Computed values

Q: What does HSE06 give for spinel cadmium aluminum selenide?
A: The computed band-gap energy is 2.41 eV.
In experiments on CdAl2Se4 (I-4), the band gap is 3.08 eV (13 K, optical energy gap).

Task: estimate the HSE06 result for trigonal O8SrZn7 (No. 156).
Answer: computed band-gap energy 2.68 eV

Task: estimate the HSE06 result for trigonal LaNbO6Ti (No. 149).
Answer: computed band-gap energy 5.04 eV

Task: estimate the HSE06 result for trigonal SeTeW (No. 164).
Answer: computed band-gap energy 1.14 eV

Task: estimate the HSE06 result for BaInAlTe4 (P4/nbm).
Answer: computed band-gap energy 1.67 eV

Q: What does HSE06 give for alpha-titanium nitride bromide (No. 59)?
A: The computed band-gap energy is 1.57 eV.

Q: What does HSE06 give for corundum-type thallium(III) oxide?
A: The computed band-gap energy is 0.00 eV.
In experiments on Tl2O3 (Ia-3), the band gap is 1.4 eV (degenerate n-type).

Q: What does HSE06 give for cubic ordered GaSb0.75P0.25 (No. 215)?
A: The computed band-gap energy is 0.57 eV.

Task: estimate the DD-r2SCANH with spin-orbit coupling result for monoclinic ordered MgSiAs1.5P0.5 (No. 5).
Answer: computed band-gap energy 2.02 eV

Task: estimate the an optimally tuned hybrid with spin-orbit coupling result for tetragonal Ga2P4SnZn (No. 121).
Answer: computed band-gap energy 2.06 eV

Task: estimate the r2SCAN+rVV10 result for Bi8Te7 (P-3m1).
Answer: computed band-gap energy 0.00 eV

Q: What does HSE06 give for tetragonal bismuth oxyselenide (No. 139)?
A: The computed band-gap energy is 1.10 eV.

Q: What does HSEsol give for ZrPtGe (Pnma)?
A: The computed band-gap energy is 0.00 eV.

Task: estimate the HSE06 result for tetragonal GeHf3O8 (No. 121).
Answer: computed band-gap energy 6.37 eV

Task: estimate the r2SCAN+rVV10 result for cubic indium monosulfide (No. 225).
Answer: computed band-gap energy 0.00 eV
Measurements on InS (Pnnm) find a band gap of 1.9 eV (single crystal, 300 K, optical measurements).

Task: estimate the HSE06 result for monoclinic Cu2S2SnTe2Zn (No. 5).
Answer: computed band-gap energy 0.84 eV